Fe4Bi2O9 (Pbam) by r2SCAN+U (remark: without LO-TO splitting) => highest phonon wavenumber at q = 0 (without LO–TO splitting) 821 cm-1 [measured: highest zone-centre phonon 812 cm⁻¹ (FTIR powder absorption)]